Crystal  Space group  Case  Method  Remark  Result  observed
nickel dioxide  P63mc  -1.5% (0001) biaxial strain  vdW-DF-cx  doubtful: it relaxed to a cell whose proportions differ from the given one's by over 8%; without LO-TO splitting  top optical phonon 672 cm⁻¹  -
wurtzite indium nitride  -  under +4.5% shear between [1-100] and [0001]  HSE06  -  theoretical smallest direct gap 0.647 eV; energy relative to the unstrained cell 5.484 meV/atom; shear stress 2.634 GPa  unstrained InN (P63mc): band gap 0.7 eV (photoluminescence)
Sr2LaNbO6  C2/m  -  vdW-DF-cx  -  hole mass (harmonic mean over directions) 3.140 m_e  -
MgAgCl3  P-31m  -  evGW0@r2SCAN  -  theoretical smallest direct gap 5.771 eV  -
LuAu2AgGa2  P-3m1  -  r2SCAN+D3(BJ)+SOC  -  energy of formation -0.51 eV per atom  -
Ag3Cd2BiO6  C2/m  -3% biaxial strain in the (010) plane  mBEEF  -  density of states within about 0.4 eV of the Fermi level 0.183 states/eV per atom; energy relative to the unstrained cell 18.95 meV/atom; mean in-plane stress, positive in tension -6.316 GPa  -
Cd3Hg2Te5  R3m  -  Stillinger-Weber (force field)  without LO-TO splitting  top optical phonon 201 cm⁻¹  -
AgCuZnSiTe4  I-4  -  HSE06  -  theoretical smallest direct gap 0.946 eV; hole mass (harmonic mean over directions) 0.221 m_e  -
AgSn2  Fm-3m  +1.6% biaxial strain in the (111) plane  r2SCAN+SOC  -  density of states within about 0.2 eV of the Fermi level 0.459 states/eV per atom; mean Fermi velocity 10.41 10⁵ m/s; mean in-plane stress, positive in tension -0.166 GPa  -
TaNiB4  Cmmm  -  GGA-PBEsol  -  density 9.439 g/cm³; mean distance to the nearest neighbour 1.869 Å; lattice constant a 7.057 Å; lattice constant b 8.989 Å; lattice constant c 3.138 Å; mean distance from the Ta site to its 14 nearest neighbours 2.519 Å  -
Nb2VMo  C2  -  r²SCAN  -  density of states within about 0.4 eV of the Fermi level 1.060 states/eV per atom; highest zone-centre vibration of the computed cell 248.5 cm⁻¹; energy of mixing from V3Mo and Nb3Mo in the Immm structure 35.51 meV/atom  -
Ca4NSbTe  Cmcm  -  LDA  -  energy of formation -1.40 eV per atom  -
Al3P2As  P3m1  -  LDA  -  volume 20.8 Å³ per atom  -
TiSnS2Te2  P3m1  -  HSE06+D3(BJ)  without LO-TO splitting  top optical phonon 341 cm⁻¹  -
Ag2Sb  Fm-3m  -  LDA  -  volume 21.6 Å³ per atom  -
t-selenium  -  -1% (10-10) biaxial strain  PET-OMat-S+D3(BJ) (machine-learned potential)  -  mean lattice thermal conductivity at 300 K 2.782 W/(m K); lattice thermal conductivity across the c axis at 300 K 1.806 W/(m K); lattice thermal conductivity along the c axis at 300 K 4.733 W/(m K); mean lattice thermal conductivity at 300 K with a single isotope of each element 2.830 W/(m K)  unstrained Se (P3121): thermal conductivity 2 W/(m K) (298 K); unstrained Se (gray (trigonal), P3121): thermal conductivity 1.37 W/(m K) (in the basal plane, 273 K); unstrained Se (gray, P3121): thermal conductivity 4.52 W/(m K) (along c, 300 K)
Ca4TeSI2  P2/m  -  r2SCAN+D3(BJ)-ATM+SOC  -  density of states within about 0.4 eV of the Fermi level 0.433 states/eV per atom  -
BeHgS2  P-4m2  -2.25% axial strain in the [001] direction  vdW-DF3-opt2  -  energy relative to the unstrained cell 2.021 meV/atom; uniaxial stress, positive in tension -1.409 GPa  -
Ga5N3As2  R3m  +1% biaxial strain in the (10-10) plane  CHGNet 0.3.0 (machine-learned potential)  -  energy relative to the unstrained cell 0.952 meV/atom; mean in-plane stress, positive in tension 0.865 GPa  -
Ag2CdSnS3Se  Cm  -  GGA-PBEsol  -  volume 24.5 Å³ per atom  -
Ta3Mo2  I4/mmm  -  r²SCAN  -  resistivity from phonons at 300 K (in the basal plane) 8.953 μΩ cm; resistivity from phonons at 300 K (along c) 13.05 μΩ cm; electron-phonon coupling constant λ 0.560; electrons' mean free path at 300 K 8.096 nm  -
In3BiTa4O16  P1  -  HSE06  -  bulk modulus 163 GPa  -
K4AuBr2Cl  P2/m  -  GGA-PBEsol  -  lowest optical phonon at the zone centre (negative if imaginary) 34.12 cm⁻¹; mean electronic relative permittivity 2.883; long-wavelength refractive index (mean over directions) 1.698  -
Au5Tl  Cmmm  -  BLYP  -  density of states within about 0.2 eV of the Fermi level 0.315 states/eV per atom  -
Au4Pb4Bi3Sb  P-43m  -  SCAN  doubtful  density of states within about 0.4 eV of the Fermi level 0.336 states/eV per atom  -
ordered PdAl0.75Ga0.25  Im-3m  -  MACE-MPA-0 (machine-learned potential)  -  volume 14.5 Å³ per atom  -
ScBr2I  Cmcm  -  GGA-PBEsol  -  bulk modulus 11 GPa  -
ordered Cd0.5Hg0.5Se  Cm  -  r²SCAN  -  lattice constant a 14.45 Å; lattice constant b 4.360 Å; lattice constant c 7.532 Å; density 6.697 g/cm³; mean distance to the nearest neighbour 2.660 Å; β of the conventional cell 100.1 °  -
tulameenite (FePt2Cu)  -  -  HISS  -  net moment 0.97 μB per atom  -
tungsten diarsenide  C2/m  -1% (001) biaxial strain  HSE06  -  theoretical band gap 0.00 eV  -
PtRhCu6  P4/mmm  -  WC  -  theoretical band gap 0.00 eV  -
HfNi6Al  P-6m2  -  GGA-PBEsol  -  bulk modulus 200 GPa  -